DFT results

PET-OMAD-S (machine-learned potential) predicts that orthorhombic YAl2GaN4 (#65) (+1.5% biaxial strain in the (010) plane) has a cell volume per atom of 10.4 Å³ per atom.
DFT-PBE gives cubic Mg4ZrN4 (#215) (+0.5% biaxial strain in the (001) plane) a cell volume per atom of 13.5 Å³ per atom.
When CdCl2 (R-3m) is measured, the volume is 24.94 Å³/atom (diffraction). r²SCAN+D3(BJ) gives rhombohedral CdCl2 (#166) a cell volume per atom of 24.8 Å³ per atom.
In experiments on PbSiO3 (P2/c), the volume is 14.93 Å³/atom (diffraction). vdW-DF2 gives PbSiO3 (Pm-3m) a cell volume per atom of 11.3 Å³ per atom.
DFT-r2SCAN predicts that monoclinic YSc4N5 (#12) (-2% biaxial strain in the (001) plane) has a cell length a of 10.56 angstrom, a unit cell dimension b of 3.180 angstrom, a lattice parameter c of 7.992 angstrom, a ρ of 4.780 g/cm³, an avg. NN distance rNN of 2.224 angstrom and a shortest N–neighbor distance in the first coordination shell of 2.196 angstrom.
GLLB-SC gives rhombohedral PbZnSSe (#160) a directionally averaged hole effective mass (harmonic mean) of 1.281 m_0.
DFT-r2SCAN predicts that TiMoRu3Ir3 (P4mm) has a cell volume per atom of 14.3 Å³ per atom.
DFT-PBEsol gives Ga5PAs4 (R3m) a conduction-band effective mass of 0.04 m_0.